Sc2InTe (R3m) | DFT (PBEsol) (remark: without LO-TO splitting) | ω_max(Γ): 240 cm^-1
Rh3Co (Pm-3m) | DFT (PBEsol) (remark: without LO-TO splitting) | ω_max(Γ): 222 cm^-1
HfAlC2 (P4/mmm, tetragonal) | DFT-LDA (remark: without LO-TO splitting) | ω_max(Γ): 682 cm^-1
Ga4NPAs2 (Amm2) | PET-MAD-S 1.6 (machine-learned potential) (remark: without LO-TO splitting) | ω_max(Γ): 480 cm^-1
La2InTe (P4/mmm, tetragonal) | HSE06 hybrid DFT (remark: without LO-TO splitting) | ω_max(Γ): 138 cm^-1
Ta2VN3 (Amm2, orthorhombic) | DFT (PBEsol) (remark: without LO-TO splitting) | ω_max(Γ): 636 cm^-1
Bi2OS2 (Cmc21) | r2SCAN meta-GGA (remark: without LO-TO splitting) | ω_max(Γ): 465 cm^-1
CuSi (Immm, orthorhombic) | AM05 (remark: without LO-TO splitting) | ω_max(Γ): 440 cm^-1
Au2SiS3 (Cmc21) | rVV10 (remark: without LO-TO splitting) | ω_max(Γ): 508 cm^-1
Sn2Si3C3 (Pm, monoclinic), (100) in-plane biaxial strain of +1%, no out-of-plane cell relaxation | DFT (PBEsol) (remark: without LO-TO splitting) | ω_max(Γ): 1017 cm^-1
BaMgC4 (Cmmm, orthorhombic) | DFT (PBEsol) (remark: without LO-TO splitting) | ω_max(Γ): 1903 cm^-1
Cu3Au-type Ni3In, uniaxial [001] strain of +2.4%, laterally clamped | MACE-MPA-0 (machine-learned potential) (remark: without LO-TO splitting) | ω_max(Γ): 219 cm^-1
SnSiO4 (Pmn21) | DFT (PBEsol) (remark: without LO-TO splitting) | ω_max(Γ): 863 cm^-1
pyroxene-type BiGaO3, uniaxial strain ε = -1.2% along [001] | r2SCAN meta-GGA (remark: without LO-TO splitting) | ω_max(Γ): 739 cm^-1
RhPdZnAl (P4mm), +1.5% uniaxial strain along [110] | HSE06 hybrid DFT (remark: without LO-TO splitting) | ω_max(Γ): 332 cm^-1
TiMo3S2Se6 (P3m1) | GFN1-xTB (tight binding) (remark: doubtful: it relaxed to a cell whose proportions differ from the given one's by over 8%; without LO-TO splitting) | ω_max(Γ): 354 cm^-1
PNO (P32, trigonal) | r2SCAN meta-GGA (remark: without LO-TO splitting) | ω_max(Γ): 1340 cm^-1
B7N4P3 (I-4m2, tetragonal) | DFT (PBEsol) (remark: without LO-TO splitting) | ω_max(Γ): 1056 cm^-1
MgCu2Ga (P4/mmm, tetragonal), +1.2% shear, axes [100] and [001] | r2SCAN meta-GGA (remark: without LO-TO splitting) | ω_max(Γ): 305 cm^-1
BaCu4As2 (Cmmm), at 20 GPa | DFT (PBEsol) (remark: without LO-TO splitting) | ω_max(Γ): 313 cm^-1
Ti2PdAgAl2 (P-6m2, hexagonal) | DFT (PBEsol) (remark: without LO-TO splitting) | ω_max(Γ): 315 cm^-1
Sc2B (P-3m1, trigonal) | rVV10 (remark: without LO-TO splitting) | ω_max(Γ): 505 cm^-1
MgHf3N4 (Pm-3m, cubic), +2.4% shear, axes [001] and [110] | DFT (PBEsol) (remark: without LO-TO splitting) | ω_max(Γ): 547 cm^-1
purple plague (AuAl2) (Fm-3m, cubic), (111) in-plane biaxial strain of -1.5% | DFT (PBEsol) (remark: without LO-TO splitting) | ω_max(Γ): 276 cm^-1
Mg2LaZn2 (I4/mmm, tetragonal), (110) in-plane biaxial strain of -1% | vdW-DF2 (remark: doubtful: the differences between the cells may be largely numerical noise or rounding; without LO-TO splitting) | ω_max(Γ): 272 cm^-1
CdI2-type SiS2 (P-3m1), +1.5% uniaxial strain along [11-20] | optB88-vdW (remark: without LO-TO splitting) | ω_max(Γ): 544 cm^-1 [experiment: unstrained SiS2 (bulk chain structure of edge-sharing tetrahedra, Ibam): highest zone-centre phonon 630 cm⁻¹ (Raman)]
InGa4As2Sb3 (R3m, rhombohedral) | PET-OMat-S (machine-learned potential) (remark: without LO-TO splitting) | ω_max(Γ): 240 cm^-1
hexagonal molybdenum(IV) telluride, +2.4% shear, axes [11-20] and [0001] | r²SCAN+rVV10 (remark: without LO-TO splitting) | ω_max(Γ): 293 cm^-1 [experiment: unstrained MoTe2 (P63/mmc): highest zone-centre phonon 290 cm⁻¹ (micro-Raman)]
ordered Ge1.5Si1.5C (R3m, rhombohedral) | MACE-MPA-0 (machine-learned potential) (remark: without LO-TO splitting) | ω_max(Γ): 581 cm^-1
YTaAs (I4/mmm), +2.25% biaxial strain in the (001) plane | HSE06 hybrid DFT (remark: without LO-TO splitting) | ω_max(Γ): 209 cm^-1
TiTa2Mn (P4/mmm, tetragonal) | r2SCAN meta-GGA (remark: without LO-TO splitting) | ω_max(Γ): 277 cm^-1
CaCd2Sb2 (P-3m1), at 8 GPa | r2SCAN meta-GGA (remark: without LO-TO splitting) | ω_max(Γ): 201 cm^-1